Computed values

| Compound | Space group | Case | Functional | Remark | Result | experimental value |
|---|---|---|---|---|---|---|
| CuInTe2 | I-42d | Hf substituting for In, 1 in 8 | DD-PBE0 | doubtful: the moment doesn't fit the electron count, so bands are partly filled on this k-mesh | calculated largest energy gap near the Fermi level 0.571 eV; calculated HOMO-LUMO energy gap ΔE_HL 0.000 eV; net spin magnetic moment per cell 0.750 μ_B; maximum local spin moment 0.291 μ_B | undoped CuInTe2 (I-42d): band gap 0.95 eV |
| RhPdCuIn | No. 216 | neutral In-site vacancy (V_{In}), cell size N_atoms = 32 | LDA | - | average DOS within approximately ±0.4 eV of the Fermi level 0.695 states/eV per atom | - |
| HfTaMn₂ | No. 225 | - | r2SCAN | - | average DOS within approximately ±0.4 eV of the Fermi level 0.731 states/eV per atom; degree of spin polarisation around E_F -51.29 %; maximum local spin moment 0.546 μ_B | - |
| VSn2 | P6422 | (0001) surface, 9.7 Å film | HSEsol | - | average DOS within approximately ±0.2 eV of the Fermi level 0.368 states/eV per atom; degree of spin polarisation around E_F -51.15 %; maximum local spin moment 2.716 μ_B | - |
| Ti2TaFe | P4/mmm | (110) surface, 12.6 Å film | BEEF-vdW | doubtful: it includes the strain energy of another functional's geometry | surface energy γ 2.2 J/m^2 | - |
| PuSe | Fm-3m | Ta substituting for Pu, 1 in 16 | vdW-DF2 | doubtful: it includes the strain energy of another functional's geometry | substitutional energy 4.0 eV | - |
| BaV₂CoO₈ (101̄0) surface | No. 147 | 13.4-Å-thick slab | r2SCAN | - | net magnetization 0.1 μ_B/atom | - |
| hexagonal Ga2S3 | P61 | Br substituting for S (site 3 of 3), 1 in 18 | PET-OMat-S (machine-learned potential) | - | substitutional energy 0.3 eV | - |
| MgCdSeTe | R3m | - | r2SCAN | - | compression modulus 44 GPa | - |
| Ba₂In₃Ga₄Sn | No. 115 | neutral Ga-site vacancy (V_{Ga}) (site 3 of 3), cell size N_atoms = 30 | r2SCAN+D3(BJ)-ATM+SOC | - | average DOS within approximately ±0.4 eV of the Fermi level 0.338 states/eV per atom | - |
| Pd₃Au₃InSb | No. 6 | - | r2SCAN | - | enthalpy of formation -0.3 eV/atom | - |
| B3N2As | I-4m2 | (100) surface, 5.7 Å film | HLE16 | doubtful | electron work function 5.0 eV | - |
| ZrTi₂Fe₃ | No. 123 | - | SevenNet-l3i5 (machine-learned potential) | without LO-TO splitting | highest optical phonon frequency at Γ 281 1/cm | - |
| PbBi₂TeSe₃ | No. 10 | - | r2SCAN+rVV10 | - | enthalpy of formation -0.5 eV/atom | - |
| Nb₂WMo₄ | No. 160 | substitutional Sn impurity at the Nb site (Sn_{Nb}) (site 1 of 2), on 1 of 8 sublattice sites | AM05 | - | average DOS within approximately ±0.4 eV of the Fermi level 0.553 states/eV per atom | - |
| Ca₃Ir₂Ge₄ (010) surface | No. 12 | 8.6-Å-thick slab | PBEsol | - | surface energy γ 1.1 J/m^2 | - |